Simulation summary

[HSE06+D3(BJ)] HfSe3 (No. 11): theoretical widest gap near the Fermi level = 0.695 eV, theoretical gap between filled and empty levels = 0.695 eV; vs expt.: band gap 1.02 eV
[DFT (r2SCAN)] Nb2Pd9Bi (P4/mmm), Ta substituting for Nb, 1 in 4: density of states within about 0.4 eV of the Fermi level = 0.624 states/eV per atom
[DFT-PBEsol] Pt3Al (Pm-3m), Rh substituting for Al, 1 in 8: density of states within about 0.4 eV of the Fermi level = 0.784 states/eV per atom
[SevenNet-l3i5 (machine-learned potential)] Co3GaAlIn2 (No. 12): bulk modulus = 133 GPa
[DFT (LDA)] CaAgO2 (No. 12): volume = 12.6 Å³/atom
[optB88-vdW] In5N2P3 (No. 8), (010) facet, 5.8 Å slab (remark: doubtful: it includes the strain energy of another functional's geometry): surface energy = 0.89 J/m2
[DFT (LDA)] RhNi2Al3 (P4/mmm), (101) surface, 13.8 Å film: density of states within about 0.2 eV of the Fermi level = 0.444 states/eV per atom
[DFT (LDA)] MgInAlSe4 (No. 82), Si_Al center, substitution level 1/8: theoretical widest gap near the Fermi level = 1.538 eV, theoretical gap between filled and empty levels = 0.000 eV
[optPBE-vdW] Ba3MgTaNbO9 (No. 156), neutral V_O center (next to 1 Mg and 1 Ta), pure-element reservoirs, 30-atom supercell (remark: doubtful: it includes the strain energy of another functional's geometry): defect formation energy = 6.77 eV
[vdW-DF-cx] BaLaO (No. 129), neutral La_Ba center, 24-atom supercell: density of states within about 0.4 eV of the Fermi level = 1.173 states/eV per atom
[HSEsol] SrPdSi3 (No. 107), (100) facet, 6.4 Å slab: theoretical band gap = 0.00 eV
[DFT-PBEsol] In5GaP5As (No. 156): theoretical gap between filled and empty levels = 0.130 eV
[rSCAN] SrY2Sn9 (P4/mmm), neutral Sn vacancy (site 4 of 4), 24-atom cell, from the pure elements (remark: doubtful: it includes the strain energy of another functional's geometry): defect formation energy = 0.48 eV
[MACE-MPA-0 (machine-learned potential)] Zr2Nb2Ta4Si3Ge (No. 107): volume = 17.6 Å³/atom
[DFT (r2SCAN)] Sn12GaGe17C6 (No. 8): lattice constant a = 13.24 Å, lattice constant b = 11.71 Å, lattice constant c = 11.37 Å
[r²SCAN+D3(BJ)] V2Sn2S5Se3 (Cm): density of states within about 0.4 eV of the Fermi level = 0.372 states/eV per atom, spin polarisation near the Fermi level = 68.18 %, largest spin moment on one atom = 1.254 μB
[hybrid DFT (HSE06)] Zr2N2O (No. 71), +3% biaxial strain in the (100) plane, indexed on the ordered cell: theoretical widest gap near the Fermi level = 2.962 eV, theoretical gap between filled and empty levels = 2.962 eV
[hybrid DFT (HSE06)] AgCuNiSn (Ama2), Au substituting for Cu, 1 in 8: substitution energy = 0.11 eV
[DFT-PBEsol] AuSn4Sb (No. 15), (001) facet, 11.8 Å slab: theoretical band gap = 0.00 eV
[HSEsol] Tl2GeF6 (No. 225), (110) facet, 9.0 Å slab: ionization energy = 8.58 eV
[DFT (r2SCAN)] Y2PtSi (No. 38), (010) facet, 5.9 Å slab: density of states within about 0.2 eV of the Fermi level = 0.873 states/eV per atom
[SevenNet-l3i5 (machine-learned potential)] LaNi2Ag3 (No. 191), Mn_Ni center, substitution level 1/12: substitution energy = 0.50 eV
[r²SCAN+SOC] Ti3AlC (No. 166), In_Al center, substitution level 1/7: density of states within about 0.4 eV of the Fermi level = 0.652 states/eV per atom
[DFT (r2SCAN)] ordered Ta0.5Nb0.5Mo5 (No. 12): bulk modulus = 260 GPa
[DFT (LDA)] SrFeOsO6 (P312) (remark: doubtful: it includes the strain energy of another functional's geometry): energy of formation = -1.92 eV/atom
[DFT (LDA)] Na2ScSbTe4 (No. 10), Ti_Sb center, substitution level 1/4 (remark: doubtful: it includes the strain energy of another functional's geometry): substitution energy = -1.00 eV
[OFR2] SrNb6Sn6 (No. 191), neutral V_Sn center (site 3 of 3), 26-atom supercell: density of states within about 0.4 eV of the Fermi level = 0.545 states/eV per atom
[DFT-PBEsol] RhO2 (No. 205), (110) facet, 10.2 Å slab: work function = 5.57 eV
[DFT-PBEsol] TaRu2RhAl2 (No. 99), neutral V_Ta center (8-fold site), 48-atom supercell: density of states within about 0.4 eV of the Fermi level = 0.674 states/eV per atom
[DFT-PBEsol] V3P (No. 82), neutral H_i center, 32-atom supercell: density of states within about 0.4 eV of the Fermi level = 0.838 states/eV per atom
[optB88-vdW] CaY2Au3 (No. 123), (101) facet, 10.1 Å slab (remark: doubtful: it includes the strain energy of another functional's geometry): surface energy = 1.29 J/m2
[DFT-PBEsol] Rb2CuCl2Br2 (No. 64): volume = 29.4 Å³/atom; vs expt.: volume 30.52 Å³/atom (diffraction)